Co2Pt, (001) film, about 11 Å thick; DFT (LDA); density of electronic states g(E) within roughly 0.2 eV on either side of the Fermi level: 1.455 states/eV per atom; maximum local spin moment: 1.810 μ_B
CoC<sub>6</sub>N<sub>6</sub>H<sub>3</sub> (P-31m), neutral N<sub>i</sub>, 32-atom cell, from the pure elements; r2SCAN+rVV10; ΔE<sub>f</sub>: 5.10 eV
AuCuPt<sub>4</sub>(110) surface (P4/mmm), 9.8 Å film; DFT-PBEsol; electron work function: 5.60 eV
AlCr<sub>3</sub>Nb<sub>2</sub> (R-3m), Cd<sub>Al</sub>, 1 in 4; r2SCAN+rVV10; density of electronic states g(E) within roughly 0.4 eV on either side of the Fermi level: 0.633 states/eV per atom
HgPb<sub>2</sub>S<sub>5</sub>Sn<sub>2</sub> (Cm); DFT-PBEsol (remark: without LO-TO splitting); highest phonon wavenumber at q = 0 (without LO–TO splitting): 310 cm^-1
BrHg<sub>2</sub>N (P6<sub>3</sub>/mmc), Se<sub>Br</sub> (6-fold site), 1 in 8; r2SCAN+rVV10; M<sub>tot</sub> per cell: 1 μ_B; maximum local spin moment: 0.850 μ_B
Al<sub>2</sub>RhRu (Fm-3m), neutral Vac<sub>Rh</sub>, 32-atom cell; DFT (r2SCAN); density of electronic states g(E) within roughly 0.4 eV on either side of the Fermi level: 0.352 states/eV per atom
Ag<sub>4</sub>AlCu<sub>3</sub> (P3m1); DFT (r2SCAN); lattice constant a: 2.806 Å; unit-cell parameter c: 17.64 Å
NiAu2 (C2/m), (001) surface, 13.4 Å film; DFT-PBEsol; average nearest-neighbour interatomic distance: 2.554 Å; film thickness t from the outermost nuclear positions: 11.95 Å; smallest interatomic separation: 2.436 Å
tetragonal YNbO4 (I41/a), Te substituting for Nb, 10% Te; r2SCAN+rVV10; calculated largest E<sub>g</sub> near the Fermi energy: 1.923 eV; calculated E<sub>gap</sub> (HOMO-LUMO): 0.749 eV [experiment: undoped YNbO4 (monoclinic fergusonite, C2/c): band gap = 4.55 eV (powder, UV-vis diffuse reflectance)]
BaPPd (I4<sub>1</sub>md); DFT-PBEsol; C33: 137.5 GPa; C44: 33.66 GPa; VRH Poisson's ratio: 0.319; longitudinal acoustic velocity (polycrystalline average): 4.251 km s⁻¹; polycrystalline transverse sound velocity: 2.192 km s⁻¹; elastic-constant Debye temperature T<sub>D</sub>: 256.6 K
PtScSn(110) surface (F-43m), 6.7 Å film; DFT-PBEsol; electron work function: 4.03 eV
IrO<sub>5</sub>Y (C2/c), S<sub>O</sub> (site 1 of 3), 1 in 20; hybrid DFT (HSE06); density of electronic states g(E) within roughly 0.4 eV on either side of the Fermi level: 0.138 states/eV per atom
Cu<sub>7</sub>Zn<sub>2</sub>(10-10) surface (P-62m), 12.0 Å film; GAM (remark: doubtful: it includes the strain energy of another functional's geometry); surface energy σ: 1.18 J/m2
alpha-AgGaO<sub>2</sub> (R-3m), Hg<sub>Ag</sub>, 7.69% Hg; hybrid DFT (HSE06); calculated E<sub>gap</sub> (HOMO-LUMO): 0.000 eV
S<sub>2</sub>Sc<sub>3</sub>Te<sub>2</sub> (P-1), Br<sub>S</sub>, 1 in 10; HSEsol; density of electronic states g(E) within roughly 0.4 eV on either side of the Fermi level: 0.290 states/eV per atom
Ag<sub>3</sub>I<sub>4</sub>Li (I-42m), neutral Vac<sub>Ag</sub> (site 2 of 2), 32-atom cell, from the pure elements; SevenNet-l3i5 (machine-learned potential); ΔE<sub>f</sub>: 0.32 eV
InZnZr<sub>4</sub>(110) surface (C2/m), 14.5 Å film; DFT-PBEsol; electron work function: 3.87 eV
Mg<sub>2</sub>Sn<sub>2</sub>Sr(100) surface (P4/nmm), 4.7 Å film; r2SCAN+rVV10; surface energy σ: 0.72 J/m2
Na2AcYS4 (P2/m); DFT (r2SCAN); lattice constant a: 7.077 Å; unit-cell edge length b: 4.166 Å; unit-cell parameter c: 7.247 Å
rock-salt LaSb (Fm-3m), neutral Sb vacancy, 32-atom cell; DFT (r2SCAN); density of electronic states g(E) within roughly 0.4 eV on either side of the Fermi level: 0.298 states/eV per atom
CuMg<sub>3</sub>PtY<sub>3</sub>Zn (P3), neutral Pt<sub>Mg</sub>, 27-atom cell, from the pure elements; WC (remark: doubtful: it includes the strain energy of another functional's geometry); ΔE<sub>f</sub>: -1.19 eV
Mg<sub>2</sub>N<sub>4</sub>SiTi (Pmn2<sub>1</sub>); hybrid DFT (HSE06); calculated largest E<sub>g</sub> near the Fermi energy: 4.060 eV; calculated E<sub>gap</sub> (HOMO-LUMO): 4.060 eV
ScWO4 (Cmmm), (010) surface, 3.5 Å film; DFT (r2SCAN); average nearest-neighbour interatomic distance: 1.973 Å; film thickness t from the outermost nuclear positions: 2.460 Å; smallest interatomic separation: 1.943 Å
Au8Cu4Bi (C2/m), Ag substituting for Au (14-fold site), 1 in 16; DFT-PBEsol; energy of substitution: -0.04 eV
B<sub>6</sub>NiTa<sub>8</sub> (Amm2), close pair; hybrid DFT (HSE06); density of electronic states g(E) within roughly 0.4 eV on either side of the Fermi level: 0.264 states/eV per atom
Y3NiZn2Al3 (P-62m), (10-10) surface, 6.0 Å film; hybrid DFT (HSE06) (remark: doubtful: it includes the strain energy of another functional's geometry); surface energy σ: 1.37 J/m2
AlNiRu<sub>2</sub>Ti<sub>2</sub> (P3m1), neutral Vac<sub>Ru</sub> (next to 3 Al, 3 Ni, 3 Ru and 5 Ti), 36-atom cell; DFT (r2SCAN); average displacement of first-nearest-neighbor atoms away from the defect site: -0.021 Å; max. displacement of host atoms: 0.141 Å
V2Ru, (0001) film, about 13 Å thick ({111} on the underlying cubic axes), with Ta for the outermost V; DFT (r2SCAN); density of electronic states g(E) within roughly 0.2 eV on either side of the Fermi level: 0.763 states/eV per atom
Ba<sub>5</sub>Ga<sub>5</sub>Sn (P-6m2), Hf<sub>Ba</sub> (14-fold site), 1 in 15; MVS; density of electronic states g(E) within roughly 0.4 eV on either side of the Fermi level: 0.284 states/eV per atom
Ga6Te4SeS, neutral vacancy on the tellurium sublattice (V_Te) (site 4 of 4) in a sheet, supercell of 60 atoms; hybrid DFT (HSE06); calculated largest E<sub>g</sub> near the Fermi energy: 1.661 eV; calculated E<sub>gap</sub> (HOMO-LUMO): 1.661 eV
zinc blende GaAs, Br dopant on an As site, 1/27 substitution; DFT (r2SCAN) (remark: doubtful); energy of substitution: 1.86 eV